The (010) facet of marcasite-type RuTe₂ (space group Pnnm, no. 58) (thickness t = 9.6 Å) was studied in PBE, where its E_vac − EF equals 4.64 eV.
Na4AgAu3Te2Se2 (space group Fmm2) was studied in PBEsol, where its atomic volume equals 22.8 A^3/atom.
Within mBJ, ε-MoO₃ is found to have a calculated maximum bandgap in the neighbourhood of the Fermi energy of 2.386 eV and a calculated gap between the highest occupied and lowest unoccupied levels of 2.386 eV. Experimentally, MoO3 (Pnma) has a band gap of 2.8 eV (powder, diffuse reflectance).
NiCoFe₂ (space group P4/mmm, no. 123) was studied in PBEsol, where its lattice parameter a equals 2.875 Å and its cell length c equals 5.306 Å.
Within LDA, NiAs-type MoN is found to have a density of states within about 0.4 eV of the Fermi energy of 0.725 states/eV per atom.
Within PBE, the (112̄0) facet of Ti₂ZrHfN₄ (space group R3̄m, no. 166) (thickness t = 7.8 Å) is found to have a surface energy γ of 2.61 J/m^2.
Within PBEsol, Al₃In₂ (space group P1̄, no. 2) is found to have a calculated band gap Eg of 0.00 eV.
The (100) facet of Ga₂TiHfAs₂ (space group C2, no. 5) (thickness t = 4.4 Å) was studied in PBE (remark: doubtful: it includes the strain energy of another functional's geometry), where its surface energy γ equals 0.75 J/m^2.
Within r²SCAN, a neutral missing oxygen atom (site 5 of 8) in Ti₂ZrHfO₈ (space group Pmm2, no. 25) (24-site supercell) (remark: doubtful: the moment doesn't fit the electron count, so bands are partly filled on this k-mesh) is found to have a calculated maximum bandgap in the neighbourhood of the Fermi energy of 2.254 eV and a calculated gap between the highest occupied and lowest unoccupied levels of 0.000 eV.
Within PBE, Rb3AgAu2C6N6 (space group P-1) is found to have an electron effective mass of 0.81 mₑ.
Within SevenNet-0 (machine-learned potential), the (112̄0) facet of GaInCu₂O₄ (space group P3̄m1, no. 164) (thickness t = 8.0 Å) is found to have a surface energy γ of 0.60 J/m^2.
Within LDA, SnTlCsF₆ (space group P3m1, no. 156) (remark: doubtful: it includes the strain energy of another functional's geometry) is found to have a formation enthalpy of -2.64 eV per atom.